formula	space group	system	functional	remark	calculated band gap [eV]	expt.
Al1 As1	-	-	AM05	-	1.4	band gap = 2.17 eV (indirect, approximate)
rock-salt BaSe	No. 225	at 1.5 GPa	GW (G₀W₀@PBE)	-	3.0	BaSe (NaCl type, Fm-3m) at ambient pressure: band gap = 3.42 eV (single crystal, 2 K, indirect, X conduction band to Gamma valence band)
h-ScN	-	-	PBE0	-	2.2	ScN (Fm-3m): band gap = 0.9 eV
I1 Li1	No. 63	on the lattice of InI	HSE06@PBE	-	3.8	unstrained I1 Li1 (Fm-3m): optical gap = 5.94 eV (lowest exciton peak)
Sc2InN3	I4/mmm	-	PBEsol	-	0.4	-
hexagonal InGaO3	-	-1.6% uniaxial strain along [0001]	LDA	-	1.5	unstrained InGaO3 (β-Ga2O3 type, C2/m): band gap = 3.3 eV (approximate)
As1 In1 N1 V1	No. 160	-	r2SCAN	doubtful	0.0	-
Al4Sb3P	P-43m	-	HSE06	-	1.5	-
Ga1 Sb1	-	+1.5% uniaxial strain along [111]	PBE	-	0.0	unstrained Ga1 Sb1 (ZnS type, F-43m): band gap = 0.7 eV (298 K)
half-Heusler TiRhSb	No. 216	-	optB88-vdW	-	0.8	-
B2 KCl	No. 221	-	GW (G₀W₀@PBE)	-	7.9	KCl (phase not stated): band gap = 8.7 eV (crystal band edge)
Ba1 Cu2 Se2	No. 139	on the lattice of BaCu2S2	r2SCAN	-	0.4	unstrained Ba1 Cu2 Se2 (Pnma): band gap = 1.8 eV (powder, 295 K, diffuse reflectance)
rock-salt SrS	Fm-3m	at 4 GPa	revPBE	-	2.4	SrS (Fm-3m) at ambient pressure: band gap = 4.1 eV (298 K)
Ag3 Ni1	No. 187	-	revPBE	-	0.0	-
Ga1 N2 Y1	No. 115	-3% biaxial strain in the (001) plane	LDA	-	0.5	-
zinc-blende BeS	No. 216	+2.4% uniaxial strain along [111], other dimensions held	GW (G₀W₀@PBE)	-	4.5	unstrained BeS (F-43m): band gap = 5.5 eV